DFT results

compound & space group & case & method & atomic volume [Å³ per atom] & experiment \\
\hline
monoclinic ScAlTiO5 & P21/c, No. 14 & - & DFT-r2SCAN & 10 & - \\
trigonal MgHfZn2 & P3, No. 143 & - & DFT-r2SCAN & 18 & - \\
triclinic Li(CF4)3(PF6) & P-1, No. 2 & - & r2SCAN+rVV10 & 12 & - \\
Pt(NO2)2(NO3)6 & P-3 & no spin & r2SCAN+rVV10 & 13 & - \\
rhombohedral MgMnO2 & R-3m, No. 166 & - & r2SCAN+U & 10 & - \\
triclinic Y2CrO6 & P-1, No. 2 & - & DFT-r2SCAN & 13 & - \\
monoclinic La2Ni2O5 & C2/c, No. 15 & - & r2SCAN+U & 13 & - \\
monoclinic ordered GeSe0.5S0.5 & P21/m, No. 11 & - & r2SCAN+rVV10 & 22 & - \\
trigonal Bi2Se & P-3m1, No. 164 & - & r2SCAN+rVV10 & 32 & - \\
monoclinic MnFeF6 & C2/c, No. 15 & - & DFT-HSE06 & 14 & - \\
triclinic Ga2AlB3 & P-1, No. 2 & no spin & DFT-r2SCAN & 12 & - \\
MnFe4W3O16 & C2 & - & r2SCAN+U & 11 & - \\
triclinic SrW2O7 & P1, No. 1 & - & DFT-r2SCAN & 14 & - \\
tetragonal LaYIrO5 & P4/m, No. 83 & - & DFT-r2SCAN & 14 & - \\
Rb7K2Pt2C4I5 & P21/m & - & r2SCAN+rVV10 & 37 & - \\
Ba2Y2S5 & Pbam & - & DFT-r2SCAN & 28 & - \\
triclinic AlSi5B23 & P1, No. 1 & - & r2SCAN+rVV10 & 10 & - \\
KOsBeH7 & C2 & - & DFT-r2SCAN & 13 & - \\
monoclinic ZnAlN & Pm, No. 6 & - & DFT-r2SCAN & 12 & - \\
trigonal ordered In0.5Ga1.5Se3 & P32, No. 145 & - & r2SCAN+rVV10 & 26 & - \\
Sr3Sn3Bi4 & P21/m & no spin & DFT-r2SCAN & 36 & - \\
monoclinic CoInTeO5 & P21/c, No. 14 & - & r2SCAN+U+rVV10 & 13 & - \\
PbTa2S7 & P21/m & - & r2SCAN+rVV10 & 22 & - \\
monoclinic MgTa2N4 & P2/c, No. 13 & - & DFT-r2SCAN & 12 & - \\
tetragonal Hf7Fe6Ge6H8 & I4/mmm, No. 139 & - & DFT-r2SCAN & 12 & - \\
cubic ScRhCu2 & F-43m, No. 216 & - & DFT-r2SCAN & 14 & - \\
SrAgNbO4 & Imma & - & DFT-r2SCAN & 15 & - \\
Tl2TeO6 & P212121 & - & r2SCAN+rVV10 & 13 & - \\
monoclinic WO2 & P21/c, No. 14 & - & r2SCAN+U & 12 & volume = 11.09 Å³/atom (diffraction) \\
rhombohedral NbMnBe2 & R-3m, No. 166 & - & DFT-PBEsol & 11 & - \\
cubic PbGe3Se4 & Pm-3m, No. 221 & - & r2SCAN+rVV10 & 24 & - \\
rhombohedral PtSnO & R32, No. 155 & - & r2SCAN+rVV10 & 18 & - \\